[TPSS] ordered Ti0.75Zr0.25 (Pmm2): average DOS within approximately ±0.2 eV of the Fermi level = 1.139 states/eV per atom, average Fermi velocity = 2.383 10⁵ m/s
[r2SCAN+rVV10] ordered Cd0.2Hg0.8Se0.8Te0.2 (Imm2): enthalpy of formation = -0.29 eV atom⁻¹
[hybrid DFT (HSE06)] ordered Cd0.2Hg0.8S (I-4): calculated direct gap Eg,dir = 0.756 eV
[HSE06+BSE] Bi2Ga2O7Sr (R32): exciton binding energy (lowest direct state) = 0.736 eV, energy of the lowest optically active exciton = 3.763 eV, refractive index at λ = 589 nm from the Bethe–Salpeter equation = 2.107
[r2SCAN-L] AlCa4Ga2 (R-3m): volume = 27.3 Å³/atom
[DFT-PBEsol] Al2PSb (P-4m2), +2% biaxial strain in the (110) plane, other dimensions held: calculated direct gap Eg,dir = 0.509 eV
[rVV10] Bi2GeS5Sn (R3m) (remark: doubtful: differences from other cells or methods may come from unequal k-meshes, smearings or other settings; without LO-TO splitting): ω_max(Γ) = 263 cm⁻¹
[RS-DDH] YSc2Ga3N6 (P-3m1), on the lattice of YSc2Al3N6: calculated direct gap Eg,dir = 1.534 eV
[DFT-PBEsol] AlGeLa (P-6m2): volume = 22.8 Å³/atom [lab value: AlGeLa (I41md): volume = 23.23 Å³/atom (diffraction)]
[DFT (r2SCAN)] TiSi2C3 (P3m1): lowest optical phonon frequency at Γ (imaginary shown as negative) = 141.9 cm⁻¹, average lattice thermal conductivity at room temperature = 135.7 W/m-K, lattice thermal conductivity perpendicular to the c axis at room temperature = 169.9 W/m-K, lattice thermal conductivity in the c direction at room temperature = 67.13 W/m-K, directionally averaged lattice thermal conductivity at room temperature without isotope scattering = 154.8 W/m-K
[hybrid DFT (HSE06)] Hf2InTa (P4/mmm): calculated VBM–CBM gap = 0.00 eV
[DFT-PBEsol] NiRuAl2 (I-4m2): lowest optical phonon frequency at Γ (imaginary shown as negative) = 160.7 cm⁻¹